As3N5 in Imm2 | PBE0@PBE | calculated band-gap energy: 3.2 eV
TiCl2, sheet, on the lattice of TiS2 | LDA | calculated band-gap energy: 0.0 eV
Ge2BiGaS5 in P3m1 | SCAN | calculated band-gap energy: 0.4 eV
monoclinic Ti2V2Si3Pd in #6, -1% uniaxial strain parallel to [001] | r2SCAN | calculated band-gap energy: 0.0 eV
monoclinic Ge4SSe2Te in #6, -1.5% uniaxial strain parallel to [010] | B3PW91 | calculated band-gap energy: 1.4 eV
hexagonal lithium beryllium arsenide (LiBeAs) in #194 | PBE | calculated band-gap energy: 1.3 eV
monoclinic ordered In0.5Ga1.5O3 in #8 | r2SCAN | calculated band-gap energy: 2.2 eV [observed: In0.5Ga1.5O3 (alloy): band gap 4.55 eV (film)]
trigonal ordered WS0.5Se1.5 in #156 | GFN1-xTB (tight binding) | calculated band-gap energy: 1.3 eV
monoclinic In5Al3P7As in #8, (001)-plane biaxial strain: +1.5% | WC | calculated band-gap energy: 1.1 eV
cubic CoNi intermetallic in #221 | LDA (VWN) | calculated band-gap energy: 0.0 eV
tetragonal strontium copper arsenide (SrCu2As2) in #139, in the unit cell of SrPd2As2 | PBEsol | calculated band-gap energy: 0.0 eV [observed: unstrained SrCu2As2 (I4/mmm): band gap 0 eV (a metal, no gap)]
cubic perovskite potassium nickel trifluoride, (001)-plane biaxial strain: +1.5% | PBE0 (remark: not the ground state) | calculated band-gap energy: 5.9 eV [observed: unstrained KNiF3 (cubic perovskite, Pm-3m): band gap 6.2 eV (approximate value)]
rhombohedral Sc2O3 (scandia) in #167, in the unit cell of Ga2O3 | mBJ | calculated band-gap energy: 6.0 eV [observed: unstrained Sc2O3 (cubic, Ia-3): band gap 6.0 eV]
Lu3Sc5Se in P-62m | revPBE | calculated band-gap energy: 0.0 eV
In2AlP2Sb in P3m1 | LDA | calculated band-gap energy: 0.0 eV
hexagonal InS (indium monosulfide) in #187, (0001)-plane biaxial strain: -1.5% | B3PW91 | calculated band-gap energy: 2.2 eV [observed: unstrained InS (Pnnm): band gap 1.9 eV (single crystal, 300 K, optical measurements)]
LaScSi2O7 in C2, +2.4% biaxial strain in the (010) plane | PBE | calculated band-gap energy: 4.4 eV
trigonal LaScO3 (lanthanum scandate) in #164, in the unit cell of LaYO3 | HSE06 | calculated band-gap energy: 4.6 eV [observed: unstrained LaScO3 (Pnma): band gap 6.0 eV (onset of optical conductivity)]
orthorhombic ordered Si0.5Ge0.5 in #51 | HSE06 | calculated band-gap energy: 0.9 eV [observed: Si0.5Ge0.5 (alloy, amorphous): optical gap 1.45 eV (film, hydrogenated a-Si,Ge:H, about 50 at.% Ge, glow discharge, Tauc plot)]
trigonal ordered W0.25Mo0.75N in #164 | r2SCAN | calculated band-gap energy: 0.0 eV
trigonal ordered WS1.5Te0.5 in #156 | revPBE | calculated band-gap energy: 0.5 eV
hexagonal tantalum tungsten sulfide (TaWS4) in #187, (0001) biaxial strain, ε_∥ = +3%, ε_⊥ = 0 | LDA | calculated band-gap energy: 0.0 eV
hexagonal ordered W0.5Mo0.5Te2 in #187 | GW (G₀W₀@LDA) | calculated band-gap energy: 0.9 eV
trigonal ordered In0.5Ga0.5P in #156, under +1.5% shear between [11-20] and [1-100] | GW (G₀W₀@PBE) | calculated band-gap energy: 1.3 eV [observed: unstrained In0.5Ga0.5P (alloy, F-43m): band gap 1.9 eV (298 K, direct, random alloy (disordered Ga/In))]